## Al<sub>4</sub>CoSc<sub>2</sub>Ge<sub>2</sub> (I4/mmm), silicon on the germanium site, substituted fraction x = 1/8
HSE06 hybrid DFT results
energy of substitution: 0.15 eV

## ZnRu<sub>2</sub>Cr (P4/mmm), (1 1 0) surface, 6.1 Å thick film
HISS results
density of states within about 0.2 eV of the Fermi energy: 0.667 states/eV per atom

## BiMgBaH (P3m1)
DFT (PBEsol) results
directionally averaged hole effective mass (harmonic mean): 0.382 m_e
shear modulus (VRH average): 23.45 GPa
Young's modulus E in the Hill approximation: 56.86 GPa
elastic stiffness constant C<sub>11</sub>: 82.54 GPa
elastic stiffness constant C<sub>12</sub>: 27.34 GPa

## ScAlO3, (010) film, about 8 Å thick (on the ordered crystal's own axes), with In for the outermost Sc
DFT (PBEsol) results
ionization energy: 5.69 eV

## GaAlPtAg<sub>3</sub> (Pm)
HISS+SOC results
theoretical energy gap: 0.00 eV

## NiZrSi (Imm2), (1 0 0) surface, 7.8 Å thick film
HSE06 hybrid DFT results
vacuum work function: 4.23 eV

## VCuK<sub>2</sub>Se<sub>4</sub> (Fddd), (1 0 0) surface, 5.5 Å thick film
r²SCAN+rVV10 results
CBM depth below vacuum: 3.68 eV

## MnP-type platinum monosilicide
r2SCAN meta-GGA results
lattice parameter along the a axis: 5.614 Å
unit-cell parameter b: 3.612 Å
unit-cell parameter c: 5.948 Å
experimental value: a = 5.61, b = 3.6, c = 5.95 Å (powder, X-ray diffraction, on the paper's own axes)

## Pt<sub>3</sub>SrBa<sub>3</sub> (R-3), (11-20) surface, 9.3 Å thick film
DFT-LDA results
remark: doubtful: it includes the strain energy of another functional's geometry
γ<sub>surf</sub>: 0.71 J/m2

## ZrSrPI (R3m)
PET-MAD-S 1.6 (machine-learned potential) results
cell volume per atom: 27.3 A^3/atom

## Zr<sub>4</sub>BN<sub>2</sub> (P2<sub>1</sub>/m), arsenic on the nitrogen site, substituted fraction x = 1/8
r²SCAN+D3(BJ)-ATM results
density of states within about 0.4 eV of the Fermi energy: 0.407 states/eV per atom

## MnPdNiGa (I-4m2), Si substituting for Ga, 20% Si
PBEsol+DMFT results
largest persistent d-electron local moment in the paramagnet: 3.659 μ_B
maximum instantaneous local moment of a d shell: 3.789 μ_B

## TiCu3Al2 (P63/mmc)
HSE06 hybrid DFT results
theoretical energy gap: 0.00 eV

## Rh<sub>7</sub>Sc<sub>3</sub>P<sub>4</sub> (C2/m), neutral scandium monovacancy (14-fold site), 28 atoms/cell
DFT (PBEsol) results
density of states within about 0.4 eV of the Fermi energy: 0.509 states/eV per atom

## IrTiSi (Pnma), scandium on the titanium site, substituted fraction x = 1/8
MVS results
density of states within about 0.4 eV of the Fermi energy: 0.550 states/eV per atom

## Fe<sub>13</sub>Ge<sub>3</sub> (Pm-3m)
DFT (PBEsol) results
density of states within about 0.4 eV of the Fermi energy: 0.976 states/eV per atom
spin polarisation near the Fermi level: -1.17 %
maximum site-projected spin moment: 2.478 μ_B